{"formula": "LiCuGa2Se2S2", "sg": "C2, #5", "xc": "r2SCAN", "volume [Å³/atom]": 20.6}
{"formula": "CsH", "sg": "R3m", "xc": "r2SCAN", "remark": "without LO-TO splitting", "top optical phonon [cm-1]": 727}
{"formula": "MgSc2Cd", "sg": "P4/mmm, #123", "case": "keeping the MgSc2In lattice", "xc": "LDA", "density of states within about 0.2 eV of the Fermi level [states/eV per atom]": 1.129, "mean Fermi velocity [10⁵ m/s]": 2.897}
{"formula": "Ti2V3Ni", "sg": "R-3m, #166", "xc": "AM05", "volume [Å³/atom]": 13.8}
{"formula": "ZnCd2Al2Te6", "sg": "P1", "xc": "PBEsol", "volume [Å³/atom]": 31.9}
{"formula": "Hg2SSe", "sg": "P63mc, #186", "xc": "PBEsol", "elastic constant C44 [GPa]": 12.55, "Poisson's ratio (Hill average)": 0.377, "longitudinal speed of sound in a polycrystal [km/s]": 3.083, "transverse speed of sound in a polycrystal [km/s]": 1.371, "elastic Debye temperature [K]": 153.4}
{"formula": "güggenite (MgCu2O3)", "xc": "HSE03", "volume [Å³/atom]": 10.1, "observed": "volume = 9.94 Å³/atom (diffraction)"}
{"formula": "NaLiTiF6", "sg": "P312, #149", "xc": "r2SCAN+D3(BJ)-ATM", "volume [Å³/atom]": 11.2}
{"formula": "In3GaN2As2", "sg": "Cm", "xc": "r2SCAN", "energy of formation [eV/atom]": -0.15}
{"formula": "LaIrPoO6", "sg": "P312, #149", "xc": "r2SCAN", "mean electron mass [m_e]": 1.19}
{"formula": "YGaSe3", "sg": "P3m1", "xc": "mBEEF", "mean electron mass [m_e]": 0.17}
{"formula": "Sc4Pt4BiSb3", "sg": "P-43m, #215", "xc": "r2SCAN", "calculated band gap [eV]": 0.61}
{"formula": "PbSn3Se3S", "sg": "Amm2", "xc": "PET-OMat-S (machine-learned potential)", "remark": "doubtful: the cell and its end members may not have kept one structure", "energy of mixing from PbSn3Se4 and PbSn3S4 in the Cmmm structure [meV/atom]": 4.094}
{"formula": "scandium niobate (ScNbO4)", "sg": "C2/c, #15", "xc": "rev-vdW-DF2", "remark": "doubtful", "hole mass (harmonic mean over directions) [m_e]": 2.401}
{"formula": "PtPdSe4", "sg": "C2/m", "case": "+1.5% biaxial strain in the (100) plane, other dimensions held", "xc": "HISS", "calculated band gap [eV]": 0.00}
{"formula": "zinc-blende cadmium selenide", "sg": "F-43m, #216", "case": "-3% biaxial strain in (110), no Poisson relaxation", "xc": "r2SCAN", "energy relative to the unstrained cell [meV/atom]": 19.90, "mean in-plane stress, positive in tension [GPa]": -3.901}
{"formula": "Nb6RhNi", "sg": "Pm-3, #200", "xc": "r2SCAN", "volume [Å³/atom]": 16.7}
{"formula": "TaTiCN", "sg": "Imm2, #44", "xc": "PBEsol", "lowest optical phonon at the zone centre (negative if imaginary) [cm⁻¹]": 154.7, "electron-phonon coupling constant λ": 0.861, "electrons' mean free path at 300 K [nm]": 1.859}
{"formula": "BaPt3Ni2", "sg": "P6/mmm, #191", "xc": "PBEsol", "density of states within about 0.2 eV of the Fermi level [states/eV per atom]": 0.854, "shear modulus (Hill average) [GPa]": 74.61, "Young's modulus (Hill average) [GPa]": 194.1, "elastic constant C11 [GPa]": 250.8, "elastic constant C12 [GPa]": 107.2, "elastic constant C13 [GPa]": 117.6}
{"formula": "Zr2PdH2", "sg": "I4/mmm, #139", "xc": "r2SCAN", "density of states within about 0.2 eV of the Fermi level [states/eV per atom]": 0.653, "Drude plasma energy (mean over directions) [eV]": 4.915, "Drude plasma energy (in the basal plane) [eV]": 4.962, "Drude plasma energy (along c) [eV]": 4.821, "resistivity times mean free path, ρλ (mean over directions) [10⁻¹⁶ Ω m²]": 9.205, "resistivity times mean free path, ρλ (in the basal plane) [10⁻¹⁶ Ω m²]": 9.216}
{"formula": "CaAl2C2", "sg": "P-3m1, #164", "case": "4 GPa", "xc": "r2SCAN", "lattice constant a [Å]": 3.431, "lattice constant c [Å]": 6.186, "density [g/cm³]": 3.109, "mean distance to the nearest neighbour [Å]": 2.163, "shortest distance from C to its first shell of neighbours [Å]": 2.037, "longest distance from C to its first shell of neighbours [Å]": 2.144}
{"formula": "NaIn3P2Te2", "sg": "P-4m2, #115", "case": "biaxial ε∥ = -2%, (001) plane", "xc": "HSE06", "lowest optical phonon at the zone centre (negative if imaginary) [cm⁻¹]": 25.26}
{"formula": "TiZrPtSe6", "sg": "P312, #149", "xc": "LDA", "remark": "doubtful: the gap is so narrow that the bands may be crossed or inverted", "calculated smallest direct gap [eV]": 0.441}
{"formula": "Rh4Bi4Se3S", "sg": "R3, #146", "case": "ε = +1.6% along [11-20], all other strain components zero", "xc": "GW (G₀W₀@PBEsol)", "calculated band gap [eV]": 0.58}